Within PBE0@PBE, m-HfO2 is found to have a computed bandgap of 6.6 eV. Measurements on HfO2 (P21/c) find a band gap of 5.8 eV (monoclinic). Within PBEsol, aluminum phosphide (AlP) (R-3m) is found to have a computed bandgap of 0.6 eV. Measurements on AlP (phase not stated) find a band gap of 2.5 eV (at 0 or 4 K). Within PBE0@PBE, the (110) surface of zinc-blende GaN (F-43m) (6.4 Å film) is found to have a computed bandgap of 3.5 eV. In experiments on bulk GaN (zincblende, F-43m), the band gap is 3.3 eV (0 K, direct). A 2D form of titanium tin sulfide (TiSnS4) (P2/m) (1 layer) was studied in PBE+D3(BJ) (remark: doubtful: the gap is so narrow that the bands may be crossed or inverted), where its computed bandgap equals 0.0 eV. Within HSE06, a 2D form of HfPt3S3Se5 is found to have a computed bandgap of 1.2 eV. A 2D form of orthorhombic GeS (1 layer) was studied in PBE0@PBE, where its computed bandgap equals 3.0 eV. When GeS (Pnma) is measured, the band gap is 1.6 eV (nanostructure, 60 layers, absorption edge). The (100) surface of Ru2GeSi (P21) (14.3 Å film) was studied in HSE06, where its computed bandgap equals 0.0 eV. When bulk RuSi0.5Ge0.5 (alloy, P213) is measured, the band gap is 0.2 eV (electrical transport). The (11-20) surface of CsAsF6 (R-3) (7.4 Å film) was studied in HSE06@PBE, where its computed bandgap equals 8.3 eV. The (11-20) surface of B2NP (P3m1) (7.2 Å film) was studied in HSE06, where its computed bandgap equals 1.8 eV. A 2D form of tolbachite (CuCl2) (4 layers) was studied in PBE0, where its computed bandgap equals 3.1 eV. A 2D form of Ga2SeS (R3m) (2 layers) was studied in PBEsol+D3(BJ), where its computed bandgap equals 1.6 eV. Within r2SCAN+D3(BJ), indium gallium aluminum selenide (InGaAl2Se6) (Pm) is found to have a computed bandgap of 1.3 eV. A (010) thin film of KO3Cl (about 8 Å thick, with S for the outermost O) was studied in HSE06@PBE, where its computed bandgap equals 4.7 eV. The (110) surface of intermetallic CuIn4 (Ccce) (8.2 Å film) was studied in LDA, where its computed bandgap equals 0.0 eV. The (11-20) surface of lanthanum lutetium oxide (LaLuO3) (P3m1) (5.6 Å film) was studied in PBE0@PBE, where its computed bandgap equals 4.9 eV. Experimentally, bulk LaLuO3 (perovskite, Pnma) has an optical gap of 5.6 eV. Within B3LYP, Al4SbAs3 (P-43m) is found to have a computed bandgap of 2.1 eV. A sheet of C (Fmmm) (1 layer) was studied in HSE06, where its computed bandgap equals 0.0 eV. Measurements on C (graphene) find a band gap of 0.0 eV (monolayer, large-area graphene, zero-gap). intermetallic AgCuAl3 (P3m1) was studied in PBEsol, where its computed bandgap equals 0.0 eV. Within HSE06, scandium aluminum oxide (ScAl3O6) (P-3m1) is found to have a computed bandgap of 5.8 eV. bismuth telluride (Bi2Te3) (R-3m) was studied in HSE06@PBE, where its computed bandgap equals 0.5 eV. Measurements on Bi2Te3 (R-3m) find a band gap of 0.15 eV (0 K). The (110) surface of 3C-SiC (F-43m) (4.6 Å film, hydrogen-capped) was studied in PBE, where its computed bandgap equals 2.7 eV. Measurements on bulk SiC (3C, F-43m) find a band gap of 2.2 eV (298 K). Within HSE06, silver indium bismuth oxide (Ag3In2BiO6) (C2/m) is found to have a computed bandgap of 2.9 eV. The (100) surface of HgMg4Te5 (I-4) (20.4 Å film) was studied in r²SCAN, where its computed bandgap equals 1.9 eV. Within HSE06@PBE, the (110) surface of zinc-blende SiGe (F-43m) (13.7 Å film, hydrogen-capped) is found to have a computed bandgap of 1.5 eV. When Si0.5Ge0.5 (alloy, amorphous) is measured, the optical gap is 1.43 eV (film, hydrogenated a-Si,Ge:H, about 50 at.% Ge, magnetron sputtered, Tauc plot). TiO2 (P42/nmc) was studied in optB88-vdW, where its computed bandgap equals 2.4 eV. Experimentally, TiO2 (anatase, I41/amd) has a band gap of 3.2 eV (bulk). The (100) surface of LuNi2B2C (I4/mmm) (8.7 Å film) was studied in r²SCAN, where its computed bandgap equals 0.0 eV. When bulk LuNi2B2C (I4/mmm) is measured, the band gap is 0 eV (a metal, no gap). Within r²SCAN, rubidium gold iodide (RbAuI3) (C2/m) is found to have a computed bandgap of 0.8 eV. As measured, it has a band gap of 1.11 eV (distorted double perovskite, monoclinic, powder absorption spectroscopy). The (001) surface of scheelite-type PbWO4 (8.7 Å film) was studied in HSE06@PBE, where its computed bandgap equals 4.0 eV. Experimentally, bulk PbWO4 (I41/a) has an optical gap of 4.2 eV (room-temperature reflectance maximum). Within r²SCAN, the (11-20) surface of aluminum bismuth oxide (AlBiO3) (R-3) (10.1 Å film) is found to have a computed bandgap of 3.0 eV. Within r2SCAN0, the (11-20) surface of yttrium aluminum indium nitride (YAlInN3) (P3m1) (4.8 Å film) is found to have a computed bandgap of 1.8 eV. Within PBEsol, a sheet of MoSTe (P-3m1) (1 layer) is found to have a computed bandgap of 1.1 eV. Hf4As2O4BrCl (P1) was studied in PBEsol0, where its computed bandgap equals 2.5 eV.